First-principles data

compound & symmetry & case & theory & remark & result & measured \\
\hline
TiNbRu$_{4}$Al$_{2}$(11$\bar{2}$0) surface & No. 166 & 10.7 Å thick & DFT-PBEsol & - & surface formation energy 2.69 J m-2 & - \\
fcc Cu(1 1 1) surface & - & 4.1 Å thick & PW91 & doubtful: it includes the strain energy of another functional's geometry & surface formation energy 1.25 J m-2 & Cu (Fm-3m): mean surface energy = 1.67 J/m² (solid-vapour, used for boundary data at 1065 C) \\
In2GaSb3 & P3m1 & (11-20) surface, 4.5 Å film & DFT-PBE & - & computed band gap 1.16 eV & - \\
HfZrN$_{2}$ & No. 156 & Ti dopant on a Zr site (site 3 of 3), 16.7% Ti-doped & DFT-PBE & - & a 3.209 Å; unit cell dimension c 15.75 Å; ⟨d⟩ from the doped site to its 6 NNs 2.206 Å; volume change per atom -1.685 % & - \\
HfTi$_{2}$N$_{3}$ & No. 164 & neutral Ti vacancy, 24-atom cell, chemical potentials of the pure elements & DFT-r2SCAN & - & energy of formation 3.08 eV & - \\
SnGeS$_{2}$ & No. 26 & 2D slab, thickness 1 layer & HSE06@PBE & - & computed band gap 2.14 eV & - \\
rock-salt CaS(0 0 1) surface & - & 5.6 Å thick & DFT-HSE06 & - & conduction band minimum below the vacuum level 1.74 eV & - \\
Ga$_{4}$AlSb$_{5}$ & No. 44 & - & DFT (LDA) & - & polycrystalline transverse sound velocity 2.504 km s⁻¹; Debye temperature (elastic) 272.7 K & - \\
GaAlN$_{2}$ & No. 156 & neutral native Al interstitial, simulation box of 36 atoms & DFT-PBE & - & largest atomic shift in the host crystal 1.171 Å & - \\
TiMoSe$_{2}$Te$_{2}$ & No. 156 & neutral Se-on-Mo antisite defect, simulation box of 24 atoms & DFT (LDA) & - & density of electronic states g(E) within roughly 0.4 eV on either side of the Fermi level 0.626 states/eV per atom & - \\
InTe & No. 140 & - & DFT-PBEsol & - & E$_{form}$ -0.25 eV/atom & formation enthalpy = -71.2 kJ/mol (298.15 K, direct synthesis in a calorimetric bomb) \\
Cd$_{4}$S$_{3}$Se(0 1 0) surface & No. 8 & 6.4 Å thick & PBE+D3 & - & ionisation energy 5.88 eV & - \\
Al$_{5}$InP$_{3}$As$_{3}$ & No. 8 & - & DFT-PBEsol & - & lowest Γ-point phonon frequency excluding acoustic modes (imaginary reported as negative) 71.14 cm^-1 & - \\
PtCuAl$_{4}$(11$\bar{2}$0) surface & No. 166 & 4.1 Å thick & optB88-vdW & - & WF 4.70 eV & - \\
cassiterite (SnO$_{2}$) & - & (0 0 1) facet, 8.0 Å thick & DFT (LDA) & doubtful: it includes the strain energy of another functional's geometry & surface formation energy 2.31 J m-2 & - \\
hexagonal close-packed Rh(0001) surface & - & 8.8 Å thick & PET-OMat-S (machine-learned potential) & - & surface formation energy 2.04 J m-2 & - \\